| compound | space group | case | method | remark | result | expt. |
|---|---|---|---|---|---|---|
| Dy3SnSe2 | P-3m1, #164 | - | r2SCAN+rVV10 | - | volume 25.5 Å³/atom | - |
| SrCaYRuO6 | Pc, #7 | - | DFT-r2SCAN | - | largest atomic moment 1.60 μB; magnetisation 0.00 T; lead of parallel spins over the best other order -29 meV per magnetic atom | - |
| Ba2BiInSe5 | Cmc21, #36 | - | r2SCAN+rVV10 | - | volume 30.4 Å³/atom | volume = 30.29 Å³/atom (293 K, diffraction) |
| Ca2Ge3O8 | C2/m, #12 | - | DFT-HSE06 | - | calculated least direct gap 5.41 eV; calculated band gap with spin-orbit coupling 5.09 eV; density 4.68 g/cm³; energy above competing phases 16 meV/atom | - |
| (010)-oriented KCu2NbSe4 surface | Ama2, #40 | - | HSE06, as a correction to r2SCAN+rVV10 | - | ionisation energy by HSE06 4.97 eV; electron affinity by HSE06 at the most stable face 2.75 eV | - |
| (210)-oriented NiZnSn surface | F-43m, #216 | no spin | DFT-r2SCAN | - | work function 4.38 eV | - |
| Ni8Pt | I4/mmm, #139 | - | DFT-r2SCAN | - | largest atomic moment 0.87 μB; magnetisation 0.76 T; size of the spin polarisation at Fermi level 76 %; lead of parallel spins over the best other order 65 meV per magnetic atom | - |
| LiLuF4 | I41/a | - | DFT-HSE06 | - | volume 11.6 Å³/atom | - |
| Ba2LaO3 | Immm, #71 | chlorine interstitial (Cl_i) | DFT-r2SCAN | with one O atom pushed out of its site, with the framework broken | binding energy of one added Cl atom 1.79 eV | - |
| BaAu3In3 | Pmmn, #59 | - | DFT-r2SCAN | - | volume 24.3 Å³/atom | - |
| β-NaFeO2-type zinc germanium nitride | - | face: (1 0 0) | a search for surface states (r2SCAN) | - | calculated gap at the face 1.43 eV | - |
| AlC4N2H4Br3 | C2/c | (201) surface | r2SCAN+D4 | - | surface energy 0.21 J/m2 | - |
| InNbO4 (indium niobate) | P2/c, #13 | - | DD-r2SCANH with spin-orbit coupling | - | excess of the least direct gap over the band gap by DD-r2SCANH 0.13 eV | - |
| Mn2Pd3 | I4/mmm, #139 | - | DFT-r2SCAN | - | largest atomic moment 4.09 μB; magnetisation 0.00 T; size of the spin polarisation at Fermi level 0.00 %; lead of parallel spins over the best other order -149 meV per magnetic atom | Mn0.80Pd1.20 (alloy, CuAuI type, P4/mmm): ordered moment = 4.2 μB (for Mn, 298 K, neutron diffraction) |
| delafossite LaCuO2 | R-3m, #166 | - | DFT-HSE06 | - | calculated band gap 3.87 eV | - |
| bcc vanadium | - | no spin | DFT-r2SCAN | - | density 6.38 g/cm³; cohesive energy 4.67 eV/atom; states at Fermi level 1.67 per eV per atom | V (Im-3m): cohesive energy = 5.29 eV per atom (heat of condensation); V (bcc, Im-3m): density = 6.09 g/cm³ (293 K) |
| Ti4PdZn | P4/mmm, #123 | - | r2SCAN+rVV10 | - | elongation of the equilibrium shape 1; flatness of the equilibrium shape 1.105; share of the equilibrium shape on its main form of face 33 %; mean surface energy of the equilibrium shape 2.30 J/m²; formation energy of a 5 nm particle -0.040 eV per atom; sphericity of the equilibrium shape 0.96 | - |
| Ag2RuBr6 | R-3, #148 | - | r2SCAN+rVV10 | - | shear modulus 9 GPa; Young's modulus 23 GPa | - |
| GaTi3N2 | P63/mmc, #194 | - | r2SCAN, at 300 K with vibrations | - | volume at 300 K with vibrations by r2SCAN 11.88 Å³ per atom | - |
| K6CdTe4 | P63mc | - | DFT-r2SCAN | - | volume 40.6 Å³/atom | - |
| Ni7MnTa16O48 | C2/m | (11-1) surface | r2SCAN+U | - | surface energy 1.47 J/m2 | - |
| (001)-oriented Sb3AsTe6 surface | P21/m, #11 | - | r2SCAN+rVV10 | - | surface energy 0.23 J/m2 | - |
| K2NiF4-type Ba2ZrO4 | - | - | r2SCAN+rVV10, from the elastic constants | - | longitudinal sound speed of a polycrystal 5.76 km/s; shear sound speed of a polycrystal 3.15 km/s; Debye temperature from the elastic constants 406 K | - |
| Ba5Al5Sn | P-6m2, #187 | - | DFT-r2SCAN | - | magnetic moment 0.00 μB/atom | - |
| Fe2Zn | Fmmm, #69 | - | DFT-r2SCAN | - | density 7.92 g/cm³; energy above competing phases 14 meV/atom; cohesive energy 3.59 eV/atom; states at Fermi level 0.53 per eV per atom | - |
| Mg4NiO4(OH)2 | R-3m | (0001) surface | r2SCAN+U+rVV10 | - | ionization potential 3.12 eV | - |
| Zr2O(PO4)2 | Cmce | (100) surface | DFT-r2SCAN | - | ionization potential 7.75 eV | - |
| Sc3TaN4 | R-3m, #166 | - | DFT-r2SCAN | - | bulk modulus 245 GPa | - |
| Cd11Zn4PtTe16 | I-42m, #121 | - | r2SCAN+rVV10 | - | volume 32.2 Å³/atom | - |
| KNdGeS4 | P21, #4 | - | DFT-r2SCAN | - | shear modulus 14 GPa; Young's modulus 35 GPa | - |
| (110)-oriented Fe5Si2B surface | I4/mcm, #140 | - | DFT-r2SCAN | - | surface energy 2.19 J/m2 | - |
| stannite Cu2CdGeSe4 | I-42m | (001) surface | DFT-r2SCAN | may be polar | surface energy 0.92 J/m2 | - |